Q: What does DFT-LDA give for hexagonal ZnTe in P6$_3$mc, no. 186 (+1.5% [11-20] uniaxial strain)?
A: The volume is 26.9 Å³/atom.
In experiments on unstrained ZnTe (P63mc), the volume is 27.59 Å³/atom (diffraction).

Q: What does r2SCAN meta-GGA give for Hf2NbSi in P4/mmm?
A: The density is 10.75 g/cm³, the mean distance to the nearest neighbour is 2.877 Å, the lattice constant a is 3.481 Å, the lattice constant c is 6.094 Å and the mean distance from the Si site to its 14 nearest neighbours is 3.064 Å.

Q: What does DFT (PBEsol) give for Rb$_2$LiYF$_6$ in Fm-3m, no. 225?
A: The volume is 15.4 Å³/atom.

Task: estimate the DFT-LDA result for HfRu$_2$Ga in P4/mmm, no. 123.
Answer: volume 14.5 Å³/atom

Task: estimate the MACE-MPA-0 (machine-learned potential) result for Fe$_7$Al$_2$ in P-3m1, no. 164 (+2.4% (0001) biaxial strain) (remark: without LO-TO splitting).
Answer: highest zone-center phonon frequency 327 cm-1

Task: estimate the AM05 result for Y$_3$InN in Pm-3m, no. 221.
Answer: volume 21.8 Å³/atom

Task: estimate the HSE06 hybrid DFT result for CsCdSb in P6$_3$/mmc, no. 194.
Answer: calculated smallest direct gap 0.641 eV

Task: estimate the PBEsol+D3(BJ) result for AlN (remark: doubtful: it includes the strain energy of another functional's geometry).
Answer: formation energy -1.56 eV/atom
Experimentally, it has a formation enthalpy of -76.5 kcal/mol (298 K).

Task: estimate the PBEsol+D3(BJ) result for Na$_4$Br$_3$F in Pm-3m, no. 221.
Answer: mean electron effective mass 0.35 m_e

Task: estimate the DFT (PBEsol) result for K$_3$NbS$_4$ in I-43m, no. 217.
Answer: formation energy -1.21 eV/atom

Task: estimate the SevenNet-0 (machine-learned potential) result for BaSrAs$_2$ in P-6m2, no. 187.
Answer: formation energy -1.11 eV/atom

Q: What does PET-OMAD-S (machine-learned potential) give for AlB$_4$N$_5$ in I-4, no. 82 (under 8 GPa pressure)?
A: The volume is 6.5 Å³/atom.

Q: What does HSE06 hybrid DFT give for Ta$_2$WO$_8$ in Cm, no. 8 (+0.75% (001) biaxial strain)?
A: The lowest optical phonon at the zone centre (negative if imaginary) is -257.1 cm⁻¹.

Q: What does optB88-vdW give for Ca$_4$CdTe$_5$ in I4/mmm, no. 139?
A: The mean electron effective mass is 0.15 m_e.

Task: estimate the r2SCAN meta-GGA result for Mg$_5$OSe$_4$ in Immm, no. 71.
Answer: formation energy -1.55 eV/atom

Q: What does GW (G₀W₀@HSE06) give for SnGe$_3$S$_4$ in Pm, no. 6 (+2.4% (001) biaxial strain, out-of-plane dimension fixed)?
A: The calculated band gap is 1.88 eV.
Experimentally, Ge0.75Sn0.25S (Pnma) has a band gap of 1.4 eV (nanostructure, diffuse reflectance).

Q: What does r2SCAN meta-GGA give for Ba$_2$Zn$_4$AlGaCd$_2$ in Amm2, no. 38?
A: The density is 6.003 g/cm³, the mean distance to the nearest neighbour is 2.806 Å, the lattice constant a is 6.439 Å, the lattice constant b is 6.619 Å, the lattice constant c is 11.13 Å and the mean distance from the Cd site to its 5 nearest neighbours is 2.791 Å.

Task: estimate the r2SCAN meta-GGA result for NaGeSb in P63mc (+2% biaxial strain in the (0001) plane, other dimensions held).
Answer: energy relative to the unstrained cell 6.227 meV/atom and mean in-plane stress, positive in tension 1.698 GPa

Task: estimate the optPBE-vdW result for Sn3SeS5 in R3.
Answer: calculated smallest direct gap 1.244 eV

Q: What does r2SCAN meta-GGA give for Mg$_3$ZnO$_4$ in Pmmm, no. 47 (-2.4% (001) biaxial strain)?
A: The energy relative to the unstrained cell is 14.06 meV/atom and the mean in-plane stress, positive in tension is -10.06 GPa.

Task: estimate the DFT (PBEsol) result for TiMo2Ga9 in Fmmm.
Answer: calculated band gap 0.00 eV

Task: estimate the r2SCAN meta-GGA result for CaAg4P2 in Cmmm (remark: without LO-TO splitting).
Answer: highest zone-center phonon frequency 395 cm-1

Task: estimate the HSE06 hybrid DFT result for Hf$_2$GaSi$_3$ in R-3m, no. 166 (lattice fixed to that of Hf$_2$GaAl$_3$).
Answer: calculated band gap 0.00 eV

Task: estimate the r2SCAN meta-GGA result for InGaSe2 in Pmn21 (remark: doubtful: it relaxed to a cell whose proportions differ from the given one's by over 8%).
Answer: calculated band gap 1.67 eV